Computed values

Task: estimate the DFT-PBE result for LuZrAu4 (C2/m).
Answer: volume 19.6 Å³ per atom

Task: estimate the DFT-PBE result for TiMoN2 (P-3m1).
Answer: volume 9.9 Å³ per atom

Task: estimate the SevenNet-l3i5 (machine-learned potential) result for HfCoNiSi2 (I-4m2).
Answer: volume 13.5 Å³ per atom

Measurements on Fe (Im-3m) find a volume of 11.77 Å³/atom (300 K, diffraction).
Task: estimate the PET-OMat-S (machine-learned potential) result for iron (Fe) (Fm3̄m).
Answer: volume 10.3 Å³ per atom

Q: What does DFT-r2SCAN give for Cs3KCl4 (Im-3m)?
A: The volume is 33.8 Å³ per atom.

Task: estimate the DFT-PBEsol result for In2PAs (P3m1).
Answer: volume 26.8 Å³ per atom

Task: estimate the DFT-PBE result for CoNiSi (F4̄3m).
Answer: volume 12.8 Å³ per atom

Q: What does DFT-PBEsol give for Cd₂ZnSe₂Te (P1)?
A: The volume is 28.0 Å³ per atom.

Task: estimate the GFN1-xTB (tight binding) result for GaB5N5As (P1).
Answer: volume 12.3 Å³ per atom

Task: estimate the DFT-PBEsol result for HfZr3O8 (I-42m) (remark: doubtful).
Answer: volume 11.0 Å³ per atom

Measurements on Fe2TeO6 (P42/mnm) find a volume of 10.71 Å³/atom (diffraction).
Q: What does SevenNet-0 (machine-learned potential) give for iron tellurate (Fe₂TeO₆) (P4₂/mnm)?
A: The volume is 11.2 Å³ per atom.

Experiment gives CaC2 (P-1) a volume of 16.32 Å³/atom (diffraction).
Task: estimate the DFT-r2SCAN result for CaC2-II (C2/c).
Answer: volume 16.2 Å³ per atom